Formula	Symmetry	System	Method	Remark	Result	measured
monoclinic LaNbO4	-	-	PBEsol	-	ε_s 24	static permittivity 19.3 (ceramic, at microwave frequency)
WV2S2Se4	Cm, #8	-	PBEsol+SOC	-	magnetization M 0.1 μ_B/atom	-
Ti3VRu4	Im-3m, #229	-	PBEsol	-	formation enthalpy -0.6 eV/atom	-
MgTaRh2	P4/mmm, #123	-	PET-OMat-S (machine-learned potential)	-	Voigt–Reuss–Hill shear modulus 53.30 GPa; polycrystalline Young's modulus (Hill) 140.1 GPa; elastic stiffness constant C11 194.1 GPa; elastic stiffness constant C12 103.7 GPa; elastic stiffness constant C13 98.20 GPa; elastic stiffness constant C33 154.5 GPa	-
Na2AcYSe4	P2/m, #10	-	r²SCAN+SOC	doubtful: it includes the strain energy of another functional's geometry	formation enthalpy -2.0 eV/atom	-
V5Ge	Cmmm, #65	-	mBEEF	-	volume 13 Å^3/atom	-
RuPd	R-3m, #166	-	LDA	-	(ρλ)_ab 4.776 10⁻¹⁶ Ω m²; ρ_0 × λ (∥ c) 4.346 10⁻¹⁶ Ω m²	-
α-MgSO4	-	-	LDA	-	volume 11 Å^3/atom	volume 10.96 Å³/atom (4 K, diffraction)
scheelite-type YVO4	I41/a	-	OFR2	-	calculated band gap E_g 2.8 eV	YVO4 (I41/amd): band gap 3.7 eV (phosphor host, Eu activated)
NiFe2ZnN	P4/mmm, #123	-	PBEsol	-	DOS within ~0.2 eV of E_F 0.751 states/eV per atom; spin polarisation in the vicinity of the Fermi level -20.31 %; Voigt–Reuss–Hill shear modulus 97.48 GPa; polycrystalline Young's modulus (Hill) 251.1 GPa; elastic stiffness constant C11 376.0 GPa; elastic stiffness constant C12 87.83 GPa	-
BiInSb2S6	Imm2, #44	-	PET-OMAD-S (machine-learned potential)	-	formation enthalpy -0.1 eV/atom	-
TiW	Fd-3m	-	HSE06	-	volume 16 Å^3/atom	-
VFeSb	F-43m, #216	+1% uniaxial strain parallel to [001]	r2SCAN	-	strain energy E_s 1.238 meV/atom; uniaxial tensile stress (negative in compression) 2.513 GPa	-
Pb3CdSSe3	Imm2, #44	-	rVV10	-	volume 28 Å^3/atom	-
Ge2Nb2O7	C2/m	-	optPBE-vdW	-	lowest zone-center optical phonon frequency (negative if imaginary) -114.3 cm^-1	-
Cs2SnCl5Br	I4mm, #107	-	PBEsol	-	compression modulus 11 GPa	-
AuGaTe2	I-42d, #122	+3.6% strain along the [110] axis, no transverse cell relaxation	PBEsol	-	strain energy E_s 10.20 meV/atom; uniaxial tensile stress (negative in compression) 2.988 GPa	-
LuMoO4Cl	P-1, #2	under biaxial strain of +2% in the (001) plane	DSH+SOC	-	calculated lowest direct bandgap 5.544 eV	-
GeBi2SeTe3	R3m, #160	-	LDA	-	formation enthalpy -0.2 eV/atom	-
NaLuTe2	R-3m	-	OFR2	-	formation enthalpy -1.4 eV/atom	-
Ca2Pt3Ag	R-3m, #166	same cell size and shape as Ca2Pt3Cu	PBEsol	-	DOS within ~0.2 eV of E_F 0.590 states/eV per atom; orientationally averaged unscreened plasma frequency 4.439 eV; basal-plane Drude plasma energy ħω_p 4.615 eV; Drude ħω_p (c-axis component) 4.063 eV; ρ_0λ averaged over transport directions 13.20 10⁻¹⁶ Ω m²; (ρλ)_ab 12.39 10⁻¹⁶ Ω m²	-
InGa4AlNSb5	Cm	-	PBEsol	-	volume 26 Å^3/atom	-
YGaF6	R-3, #148	-	PBEsol	-	elastic stiffness constant C33 53.17 GPa; elastic stiffness constant C44 22.07 GPa; VRH Poisson's ratio -0.131; S-wave velocity of the polycrystalline material 2.358 km s⁻¹; Debye temperature derived from elastic moduli 298.6 K	-
Mg4GeSe4S	Cm, #8	-	HSE06	-	calculated band gap E_g 1.5 eV	-
Hg4MgS5	R3m	-	HSE06	-	calculated lowest direct bandgap 0.786 eV	-
In2PdClBr3	Amm2, #38	-	HSE06	-	calculated band gap E_g 0.9 eV	-
anti-CdI2-type Ti2O	-	-	AM05	-	volume 12 Å^3/atom	-
BaPbSe2	P4/mmm	-	PBEsol	-	effective mass of electrons 0.15 m₀	-
wurtzite BP	P63mc	+1.6% uniaxial strain along [11-20]	CAM-B3LYP	-	calculated lowest direct bandgap 6.453 eV; strain energy E_s 3.702 meV/atom; uniaxial tensile stress (negative in compression) 6.618 GPa	BP (F-43m): smallest direct gap 4.25 eV (film, photo- and electroreflectance)
Mn2AlGe	I4mm, #107	-	HSEsol	-	mean carrier speed at the Fermi energy 3.698 10⁵ m/s	-
RbCuAg2TeSe	Cm, #8	-	LDA	-	hole effective mass m_h* harmonically averaged over directions 0.410 m₀; Voigt–Reuss–Hill shear modulus 11.22 GPa; polycrystalline Young's modulus (Hill) 28.34 GPa; maximum zone-centre vibrational frequency of the computational cell 310.3 cm^-1; excess enthalpy over a mechanical mixture of P3m1 RbCu3TeSe and P3m1 RbAg3TeSe -5.068 meV/atom; VRH Poisson's ratio 0.264	-
GaCl2I	P-1, #2	-	rVV10	-	calculated lowest direct bandgap 2.794 eV	-